First-principles data

Compound, Symmetry, System, Theory, Remark, Result, lab value
WVZr2, R-3m, -, HSEsol, -, total magnetic moment per atom 0.00 μ_B/atom, -
Zn2CdMgS4, Amm2, -, DFT-PBEsol, -, formation energy per atom -0.92 eV atom⁻¹, -
Cd3Mg2S4Se, Imm2, (001)-plane biaxial strain: -0.75%, DFT-r2SCAN, -, lowest optical phonon frequency at Γ (imaginary shown as negative) 40.38 cm-1; ε∞ (isotropic average) 4.831; direction-averaged n(0) 2.198, -
Hf2RuCu, Fm-3m, +1.6% uniaxial strain along [110], DFT-HSE06, -, calculated band-gap energy 0.00 eV, -
LaNi2As2, I4/mmm, -, r2SCAN-L, -, calculated band-gap energy 0.00 eV, -
SnAgLi2, F-43m, -, PET-MAD-S 1.6 (machine-learned potential), -, formation energy per atom -0.38 eV atom⁻¹, -
Mo2YLaN6, Pm, -, TASK, -, electron band mass 0.82 mₑ, -
Ti3Te, Pm-3m, -, DFT-PBEsol, -, D(E) averaged from about 0.2 eV below to about 0.2 eV above EF 1.317 states/eV per atom; ⟨vF⟩ 2.604 10⁵ m/s; direction-averaged Drude plasma frequency 4.314 eV; ρ0λ averaged over transport directions 8.648 10⁻¹⁶ Ω m²; energy relative to the Pm-3n phase 65.60 meV atom⁻¹, -
Zn2TaTi3, P-3m1, using the Ti3TaSn2 cell parameters, DFT-PBEsol, doubtful, ab-plane electron-phonon resistivity at 300 K 179.0 micro-ohm cm; c-axis electron-phonon resistivity at 300 K 148.9 micro-ohm cm; EPC constant λ 1.041; electron mean free path at 300 K 0.905 nm, -
D019 WIr3, P63/mmc, -, optB86b-vdW, -, average volume per atom 14.6 Å3/atom, volume 14.35 Å³/atom (diffraction)
IrRu4Nb3, I4/mmm, -, DFT-PBEsol, -, lowest optical phonon frequency at Γ (imaginary shown as negative) 107.1 cm-1, -
AuPtRhTi, Pmmm, -, DFT-r2SCAN, -, ⟨vF⟩ 2.774 10⁵ m/s, -
GeSSe, P21/c, -, BEEF-vdW, -, formation energy per atom -0.33 eV atom⁻¹, -
PtZrGe, F-43m, pressure: 1.5 GPa, DFT (LDA), -, calculated band-gap energy 1.29 eV, -
CuCo4Lu5, P4/mmm, -, DFT-PBEsol, -, average volume per atom 16.9 Å3/atom, -
Ti5Al, P-6m2, pressure: 10 GPa, optB88-vdW, -, average volume per atom 15.7 Å3/atom, -
SnAlAgSc, Pmmm, using the ScAgGaSn cell parameters, DFT-PBEsol, without LO-TO splitting, ω_max(Γ) 279 cm-1, -
Zn3MgO4, P-43m, -, DFT-PBEsol, without LO-TO splitting, ω_max(Γ) 532 cm-1, -
CoRhTa, P63/mmc, -, MACE-MPA-0 (machine-learned potential), -, B0 280 GPa, -
GaNiPtHf, P-6m2, -, HISS, -, calculated band-gap energy 0.00 eV, -
Ga3In3Sb2P4, Cm, "(001) biaxial strain, ε∥ = +1.6%, ε⊥ = 0", DFT-PBEsol, -, lowest optical phonon frequency at Γ (imaginary shown as negative) 34.03 cm-1, -
VCa2O3, C2/m, -, DFT-HSE06, -, average volume per atom 12.3 Å3/atom, -
TiBaAs2, P63/mmc, (0001)-plane biaxial strain: +3.6%, TM, -, strain energy 15.87 meV atom⁻¹; direction-averaged in-plane stress σip (positive for tension) 2.880 GPa, -
Sr2RuH6, Fm-3m, +2% biaxial strain in the (001) plane, mBEEF, -, calculated band-gap energy 2.89 eV, -
PdPtFeNb, I-4m2, -, PET-OMat-S (machine-learned potential), without LO-TO splitting, ω_max(Γ) 184 cm-1, -
CdPbSe2, P3m1, -, LDA+SOC, -, calculated direct band gap 0.823 eV, -
Zn4SeTe3, Amm2, -, AM05, -, calculated direct band gap 0.723 eV, -
Al8AsN7, F-43m, -, SCAN+rVV10, -, formation energy per atom -1.31 eV atom⁻¹, -
GaInFeMn, Pmmm, (010)-plane biaxial strain: -2%, DFT-HSE06, without LO-TO splitting, ω_max(Γ) 222 cm-1, -
Sr2MgBi2, Cmc21, -, DFT-r2SCAN, without LO-TO splitting, ω_max(Γ) 234 cm-1, -
Al4ScP5, I-4, -, DFT-HSE06, -, lowest optical phonon frequency at Γ (imaginary shown as negative) 138.1 cm-1, -
K3CsH4S4, R3m, -, DFT-r2SCAN, -, electron band mass 0.40 mₑ, -